formula	space group	functional	remark	calculated VBM–CBM gap [eV]	experimental value
CaNb<sub>2</sub>N<sub>4</sub>	Pc, No. 7	DFT-HSE06	-	2.20	-
RbSbF<sub>6</sub>	R-3, No. 148	DFT-r2SCAN	-	6.27	-
KBiCl2F6	P63/mmc	DFT-HSE06	-	2.77	-
Sr<sub>4</sub>Mn<sub>2</sub>Cr<sub>2</sub>O<sub>11</sub>	I4mm, No. 107	DFT-r2SCAN	-	0.00	-
CsLaTe<sub>2</sub>	R-3m, No. 166	DFT-r2SCAN	-	1.99	-
Ca<sub>2</sub>FeCo<sub>2</sub>Ge<sub>5</sub>	Ibam, No. 72	DFT-r2SCAN	-	0.00	-
double perovskite Ba<sub>2</sub>ScNbO<sub>6</sub>	Fm-3m, No. 225	r²SCANh	-	4.07	-
YMnFeO<sub>4</sub>	C2/m, No. 12	DFT-r2SCAN	-	0.40	-
(Br<sub>2</sub>)(NH<sub>3</sub>)<sub>2</sub>	R-3m, No. 166	vdW-DF2	-	1.95	-
NiPt<sub>6</sub>Si	Fm-3m, No. 225	DFT-r2SCAN	-	0.00	-
KAgS	Pnma	HSEsol	-	3.17	-
TbIrGe	Pnma, No. 62	DFT-PBE	4f levels left out	0.00	-
RbAuSe<sub>2</sub>	P4/mbm, No. 127	HSEsol	-	1.81	-
LiReO<sub>4</sub>	P-43m, No. 215	DFT-PBE	-	3.91	-
Hf(HPO<sub>3</sub>)<sub>2</sub>	P-3, No. 147	r²SCAN+rVV10	-	5.74	-
AgAuI<sub>2</sub>	I-42d, No. 122	DFT-HSE06	-	1.52	-
YPdSi	Pmmn, No. 59	DFT-r2SCAN	-	0.00	-
LiYF4	P3	r²SCAN0	-	11.85	LiYF4 (scheelite, I41/a): band gap 10.0 eV
SrHg<sub>2</sub>F<sub>6</sub>	Immm, No. 71	DFT-HSE06	-	3.91	-
Na<sub>2</sub>C<sub>2</sub>	I4<sub>1</sub>/amd, No. 141	DD-r²SCANH	-	6.85	-
alpha-RhBi<sub>2</sub>	-	DFT-HSE06	-	0.00	RhBi2 (phase not stated): band gap 0 eV (a metal, no gap)
YbVO<sub>4</sub>	I4<sub>1</sub>/amd, No. 141	DFT-HSE06	-	4.48	optical gap 3.79 eV (at an unstated temperature, by optical absorption, on a single crystal)
Mn2ScRuO6	R3	r²SCAN+U	-	0.66	-
Zr<sub>2</sub>Re<sub>3</sub>Os	P6<sub>3</sub>/mmc, No. 194	DFT-PBE	-	0.00	-
Ba<sub>3</sub>CuBeO<sub>5</sub>	P2<sub>1</sub>/m, No. 11	DFT-r2SCAN	-	1.05	-
γ-P<sub>3</sub>N<sub>5</sub>	-	DFT-HSE06	-	3.78	P3N5 (amorphous): optical gap 5.1 eV (film, approximate value)
Sr3Sc3(BO3)5	R3	DD-r²SCANH with spin-orbit coupling	-	7.54	-
Zr5N4Se4	P2/m	DFT-HSE06	-	0.85	-
Ca<sub>3</sub>Fe<sub>2</sub>O<sub>5</sub>Br<sub>2</sub>	Imm2, No. 44	r²SCAN+rVV10	-	1.72	-
CsKAuSn	I-42m, No. 121	DFT-HSE06	-	0.96	-
Cs<sub>3</sub>BP<sub>2</sub>	Immm, No. 71	DFT-HSE06	-	2.26	-
Cs<sub>4</sub>CuCl<sub>5</sub>	Amm2, No. 38	DFT-HSE06	-	4.50	-